Calculated properties

## (001)-oriented orthorhombic Co4Ni surface (Immm, orthorhombic), 18.3 Å film
MEAM (force field) results
surface energy: 1.91 J/m2

## tetragonal Mg2LaSi2 (P4/mmm, tetragonal), Pb dopant on a Si site, 1 in 16
GGA-PBEsol results
substitution energy: 0.95 eV

## Pd3Ni3Ag2Sn4 (P2/m), neutral Sn vacancy (site 2 of 2), 24-atom cell
HSE06 hybrid DFT results
density of states within about 0.4 eV of the Fermi level: 0.353 states/eV per atom

## (001)-oriented tetragonal PtPd4Cu4 surface (I4/mmm, tetragonal), 7.4 Å film
HSEsol results
remark: doubtful
density of states within about 0.2 eV of the Fermi level: 0.324 states/eV per atom

## (100)-oriented tetragonal Hf3Se surface (I-4, tetragonal), 10.8 Å film
GGA-PBEsol results
theoretical band gap: 0.00 eV

## Hf2Sn, (001)-oriented film, about 14 Å thick, with Ti for the outermost Hf
r2SCAN meta-GGA results
density of states within about 0.2 eV of the Fermi level: 1.379 states/eV per atom

## monoclinic Ta2Te2Se (C2/m, monoclinic)
r2SCAN+D3(BJ) results
formation energy: -0.56 eV/atom

## (11-20)-oriented trigonal Ag4CuIn surface (P3m1, trigonal), 5.9 Å film
AM05 results
remark: doubtful: it includes the strain energy of another functional's geometry
surface energy: 1.04 J/m2

## C15 ScIr2, neutral Sc vacancy, 24-atom cell
r2SCAN meta-GGA results
density of states within about 0.4 eV of the Fermi level: 0.764 states/eV per atom

## L12 PdCu3, Ir dopant on a Cu site, 1 in 24
r2SCAN meta-GGA results
substitution energy: 0.94 eV

## Ti2VSe6 (C2/m), sheet, 1 layer
rVV10 results
cleavage energy: 0.41 J/m2

## trigonal CoPt (P-3m1, trigonal)
MACE-MPA-0 (machine-learned potential) results
shear modulus (Hill average): 55.49 GPa
Young's modulus (Hill average): 153.6 GPa
elastic constant C11: 387.3 GPa
elastic constant C12: 173.5 GPa
elastic constant C13: 144.8 GPa
elastic constant C33: 310.9 GPa
experimental value: CoPt (phase not stated): Young's modulus = 196.13 GPa (tempered after quenching, partly ordered)

## (11-20)-oriented rhombohedral CaZnAsH surface (R-3m, rhombohedral), 4.1 Å film
HISS results
remark: doubtful: it includes the strain energy of another functional's geometry
surface energy: 0.63 J/m2

## orthorhombic Sc2ZrNiCu2Al2Ga (Amm2, orthorhombic)
r2SCAN meta-GGA results
density: 5.615 g/cm³
mean distance to the nearest neighbour: 2.586 Å
lattice constant a: 3.531 Å
lattice constant b: 11.93 Å
lattice constant c: 6.888 Å
mean distance from Al to its 12 nearest neighbours: 2.844 Å

## LiBa2AgP2 (P-6m2), (11-20) surface, 8.9 Å film
HSE06 hybrid DFT results
mean distance to the nearest neighbour: 2.698 Å
distance between the film's outermost nuclei: 6.795 Å
shortest distance between two atoms: 2.361 Å

## orthorhombic RuCuO4 (Pnc2, orthorhombic), Fe dopant on a Ru site, 1 in 4
r2SCAN+rVV10 results
remark: doubtful: the cells may be in different spin or electronic states, so their differences needn't come from the stated change
density of states within about 0.4 eV of the Fermi level: 0.381 states/eV per atom
spin polarisation near the Fermi level: 1.87 %
net spin moment of the cell: 0.858 μB

## tetragonal VRu2Ni (P4/mmm, tetragonal)
DFT-LDA results
density of states within about 0.4 eV of the Fermi level: 0.850 states/eV per atom

## orthorhombic SrCaGeO4 (Cmcm, orthorhombic)
MACE-MPA-0 (machine-learned potential) results
transverse speed of sound in a polycrystal: 3.920 km/s
elastic Debye temperature: 554.3 K

## fluorite-type PtAl2 (Fm-3m), Li substituting for Al, 1 in 16
SevenNet-l3i5 (machine-learned potential) results
substitution energy: 0.62 eV

## tetragonal Cs6Tl3Ti3Br16Cl2 (I4mm, tetragonal), far pair
r2SCAN meta-GGA results
lattice constant a: 8.146 Å
lattice constant c: 33.68 Å
shortest distance between the two Cl atoms: 4.767 Å

## (110)-oriented orthorhombic Pd3In2Sb surface (Cmcm, orthorhombic), 12.2 Å film
HSE06 hybrid DFT results
density of states within about 0.2 eV of the Fermi level: 0.364 states/eV per atom

## ScRhCu2 (I4/mmm), (100) surface, 5.5 Å film
r2SCAN meta-GGA results
density of states within about 0.2 eV of the Fermi level: 0.666 states/eV per atom

## Cs3F2Cl (P-3m1), (11-20) surface, 11.0 Å film
GGA-PBEsol results
electron affinity: 1.02 eV

## (10-10)-oriented rhombohedral La6IrCo surface (R-3, rhombohedral), 5.9 Å film
optPBE-vdW results
work function: 2.83 eV

## (100)-oriented tetragonal BeCd3Te4 surface (I-42m, tetragonal), 6.3 Å film
r2SCAN meta-GGA results
ionization potential: 5.37 eV

## tetragonal MgPb2S2Se (I4/mmm, tetragonal), neutral Pb vacancy, 30-atom cell, from the pure elements
HSE06 hybrid DFT results
remark: doubtful: it includes the strain energy of another functional's geometry
formation energy: 2.86 eV

## Rb2CaZn2S4 (C2/m)
GGA-PBEsol results
formation energy: -1.28 eV/atom

## V3W2Al (P4/mmm), neutral V-on-Al antisite, 24-atom cell, from the pure elements
HSE06 hybrid DFT results
remark: doubtful: it includes the strain energy of another functional's geometry
formation energy: 0.65 eV

## (010)-oriented orthorhombic TiRu3Al2 surface (Cmmm, orthorhombic), 12.7 Å film
r2SCAN+rVV10 results
work function: 4.81 eV

## triclinic Cu3Nb2O8 (P-1, triclinic)
AM05+U results
remark: not the ground state
largest spin moment on one atom: 0.726 μB
experimental value: ordered moment = 0.89 μB (for Cu, the larger of two copper sites' moments, at 1.6 K, by neutron diffraction, on a powder)

## Co2AlGe2 (P-3m1)
v2-sregTM results
theoretical band gap: 0.00 eV

## (110)-oriented tetragonal BeHgS2 surface (I-42d, tetragonal), 3.8 Å film
HSE06 hybrid DFT results
theoretical smallest direct gap: 3.561 eV